SiSe2 in I-42d by r²SCAN → atomic volume 26.4 Å³/atom [experiment: SiSe2 (Ibam): volume = 28.28 Å³/atom (diffraction)]
cinnabar-type CdTe in P3$_1$21 by r²SCAN → atomic volume 31.4 Å³/atom [experiment: CdTe (F-43m): volume = 34.01 Å³/atom (diffraction)]
ZrTiSnS6 in P3m1, +2% uniaxial strain along [11-20] by r2SCAN+D3(BJ) → atomic volume 21.9 Å³/atom
MgHgGe$_2$As$_4$ in I$\bar{4}$ by optB88-vdW → atomic volume 26.5 Å³/atom
YTiGe in P4/nmm by HSE → atomic volume 20.9 Å³/atom [experiment: volume = 20.85 Å³/atom (diffraction)]
CdAlSbSe in R3m, -2% (0001) biaxial strain by GGA-PBEsol → atomic volume 27.8 Å³/atom
TlCdInI2Br4 in C2 by r2SCAN+D3(BJ)-ATM → atomic volume 36.3 Å³/atom
K$_2$VI$_3$F in Immm by PET-OMat-S (machine-learned potential) → atomic volume 33.6 Å³/atom
Mn$_3$Co$_5$RuBi$_3$ in Imm2 by HSE → atomic volume 15.8 Å³/atom
MoPd$_6$Zn in P4/mmm by HSE → atomic volume 14.7 Å³/atom
In$_2$AlN$_3$ in P3m1, 15 GPa by B1WC → atomic volume 12.5 Å³/atom
Ir$_{10}$NiAg in I4/mmm by r²SCAN → atomic volume 14.2 Å³/atom